First-principles data

BLYP+D3 gives AsBaO8PSe in No. 8 (remark: doubtful) a direction-averaged hole mass mh (harmonic mean) of 3.400 mₑ. mBEEF gives Cl3Li2Tl in No. 115 a direction-averaged hole mass mh (harmonic mean) of 1.824 mₑ. MS1 predicts that BiSb3Se6 in No. 11 has a direction-averaged hole mass mh (harmonic mean) of 0.574 mₑ. r2SCAN meta-GGA gives AsBiO5Pb in No. 2 (remark: doubtful) a direction-averaged hole mass mh (harmonic mean) of 2.345 mₑ. r²SCAN+D4 predicts that an isolated sheet of In2Po5 in No. 12 (2 layers) has a direction-averaged hole mass mh (harmonic mean) of 0.414 mₑ. r²SCAN+SOC gives GaI4Na3 in No. 139 a direction-averaged hole mass mh (harmonic mean) of 0.357 mₑ. TASK gives an isolated sheet of BrH4P in No. 129 (1 layer) a direction-averaged hole mass mh (harmonic mean) of 1.708 mₑ. rVV10 gives an isolated sheet of ScSe3Si in No. 148 (1 layer) a direction-averaged hole mass mh (harmonic mean) of 0.302 mₑ. DFT (PBEsol) gives MgO4SiZn in No. 74 (remark: doubtful) a direction-averaged hole mass mh (harmonic mean) of 2.280 mₑ. OFR2 gives La2O6PbSn in No. 146 a direction-averaged hole mass mh (harmonic mean) of 2.100 mₑ. DFT-LDA predicts that Hg2Zn3S4Se in I-4m2 has a direction-averaged hole mass mh (harmonic mean) of 0.181 mₑ. r²SCAN+D3(BJ) gives monoclinic GaTe in C2/m a direction-averaged hole mass mh (harmonic mean) of 0.375 mₑ. As measured, it has a hole mass of 0.6 m_e (single crystal, density-of-states mass from a fit to Hall data). AM05 gives CsYLuBr7 in Amm2 (remark: doubtful) a direction-averaged hole mass mh (harmonic mean) of 0.802 mₑ. r2SCAN meta-GGA gives CuLuO2 in No. 166 (remark: doubtful) a direction-averaged hole mass mh (harmonic mean) of 2.267 mₑ. r2SCAN meta-GGA gives LiBa4Bi3O12 in Im-3m (remark: doubtful) a direction-averaged hole mass mh (harmonic mean) of 1.209 mₑ. r2SCAN meta-GGA predicts that an isolated sheet of GeO3Sn in No. 14 (1 layer) has a direction-averaged hole mass mh (harmonic mean) of 0.989 mₑ. BLYP predicts that GeHgK2Se4 in No. 121 (remark: doubtful) has a direction-averaged hole mass mh (harmonic mean) of 1.081 mₑ. HSE06 hybrid DFT gives SiC in P42/mnm a direction-averaged hole mass mh (harmonic mean) of 0.527 mₑ. In the lab, SiC (α, P63mc) shows a hole mass of 1 m_e (weighted average). r²SCAN-L predicts that BaO6Sr5 in No. 12 (remark: doubtful) has a direction-averaged hole mass mh (harmonic mean) of 1.231 mₑ. HSE06 hybrid DFT predicts that F6KLiRhTl in No. 216 (remark: doubtful) has a direction-averaged hole mass mh (harmonic mean) of 2.263 mₑ. DFT-LDA predicts that CuInS2 in No. 33 (remark: doubtful: the gap is so narrow that the bands may be inverted) has a direction-averaged hole mass mh (harmonic mean) of 0.190 mₑ. When CuInS2 (roquesite, I-42d) is measured, the hole mass is 1.3 m_e (Hall effect). r2SCAN meta-GGA gives ordered Sr0.5Ca0.5WO4 in No. 3 a direction-averaged hole mass mh (harmonic mean) of 2.140 mₑ, a shear modulus (VRH average) of 37.86 GPa, a Young's modulus E in the Hill approximation of 99.13 GPa, a highest Γ-point phonon frequency of the simulation cell of 904.8 cm⁻¹, a mixing energy relative to SrWO4 and CaWO4 in the P2/c structure of 8.728 meV atom⁻¹ and a νH of 0.309. r2SCAN meta-GGA predicts that Ca2O8SrV2 in No. 12 (remark: doubtful: two programs disagree under PBEsol) has a direction-averaged hole mass mh (harmonic mean) of 2.242 mₑ. DFT-LDA predicts that Cd2Hg3S5TeZn in No. 1 (remark: doubtful: the gap is so narrow that the bands may be inverted) has a direction-averaged hole mass mh (harmonic mean) of 0.096 mₑ. r2SCAN meta-GGA gives Mg2O6PSb in No. 63 a direction-averaged hole mass mh (harmonic mean) of 2.438 mₑ. MGGAC gives BrI2Li3 in No. 44 (remark: doubtful) a direction-averaged hole mass mh (harmonic mean) of 1.290 mₑ. WC predicts that ordered BaSn0.5Si0.5S3 in No. 5 has a direction-averaged hole mass mh (harmonic mean) of 1.332 mₑ and a highest Γ-point phonon frequency of the simulation cell of 573.8 cm⁻¹. rVV10 gives a sheet of NiCO5 in P1 (1 layer) (remark: doubtful: the run may have ended in a false, metastable or unconverged electronic or spin state) a direction-averaged hole mass mh (harmonic mean) of 1.915 mₑ and a largest single-site spin moment (m_max) of 1.092 Bohr magnetons. PBEsol+D3 predicts that an isolated sheet of ordered In0.5Al0.375Ga0.125S0.75Se0.25 has a direction-averaged hole mass mh (harmonic mean) of 3.295 mₑ. r2SCAN meta-GGA predicts that ordered Cs2CaCl2I0.5Br1.5 in No. 38 (remark: doubtful) has a direction-averaged hole mass mh (harmonic mean) of 1.855 mₑ. DFT (PBEsol) predicts that Fr2KYBr6 in Fm-3m (remark: doubtful) has a direction-averaged hole mass mh (harmonic mean) of 1.704 mₑ. vdW-DF2 predicts that Cl2F2La2Se in No. 166 has a direction-averaged hole mass mh (harmonic mean) of 1.089 mₑ.